First-principles data

Formula; Symmetry; Case; Method; Remark; Result; experimental value
Ge2STe; Cm; -3% biaxial strain in the (100) plane, other dimensions held; GGA-PBEsol; -; "mean nearest-neighbour (NN) spacing 2.568 Å; smallest first-neighbour distance of germanium 2.489 Å; longest Ge bond length in the first coordination shell 3.027 Å"; -
CdHg₄InSr₂; No. 166; ε_[1-100] = +1.6%, uniaxial; PET-MAD-S 1.6 (machine-learned potential); -; "strain energy Es 0.479 meV/atom; σ_uniaxial (tensile > 0) 0.324 GPa"; -
Cl₂Zn; No. 166; -; rVV10; without LO-TO splitting; highest optical phonon frequency at Γ 248 cm^-1; -
Br₂Pd₅V; -; 2D sheet; GGA-PBE; -; net magnetization 0.13 μ_B/atom; -
AlAs₃In₂; No. 6; ε_[100] = -1.2%, uniaxial; GGA-PBEsol; -; theoretical energy band gap 0.27 eV; -
O₄SiSn; No. 4; ε_[100] = +2.4%, uniaxial; rigid-ion Morse (force field); doubtful: it relaxed to a cell whose proportions differ from the given one's by over 8%; "strain energy Es 0.973 meV/atom; σ_uniaxial (tensile > 0) 0.821 GPa"; -
GeO₆Si₂; No. 21; -; HSE06@PBE; -; theoretical min. direct gap 6.623 eV; -
rock salt ClRb; -; -; PET-OMat-S+D3(BJ) (machine-learned potential); -; ΔEf -2.21 eV atom⁻¹; formation enthalpy -430.5 kJ/mol (298 K, thermochemical table)
CaPbHf2O6; P4/mmm; -; GGA-PBEsol; doubtful; hole effective mass (harmonic mean over directions) 1.824 mₑ; -
IrPt₂; No. 71; +1% (001) biaxial strain; GGA-PBE; doubtful: the average over energy may be far from the value at the Fermi level itself, and can even change the other way; DOS within ~0.2 eV of EF 1.734 states/eV per atom; -
AsBrSn₂; No. 31; +2% (010) biaxial strain; rev-vdW-DF2; -; relative change in the (010) interplanar spacing -1.243 %; -
F₅NiOSn; No. 12; -; PBE+U; -; ΔEf -2.17 eV atom⁻¹; -